First-principles data

crystal & space group & functional & elastic tensor component C44 [GPa] & Hill-averaged Poisson ratio & polycrystalline longitudinal sound velocity [km/s] & transverse wave speed c_T in a polycrystalline solid [km/s] & Debye temperature from elastic wave velocities [K] & experimental value \\
\hline
hexagonal BaAgBi & P63/mmc, hexagonal & r2SCAN & 22.23 & 0.235 & 3.088 & 1.817 & 185.7 & Debye temperature = 173 K (single crystal, calorimetric, low-temperature Cp/T fit with T^3 and T^5 terms) \\
Co5Pd & P-3m1 & PET-OMat-S (machine-learned potential) & 76.18 & 0.281 & 5.629 & 3.105 & 453.0 & - \\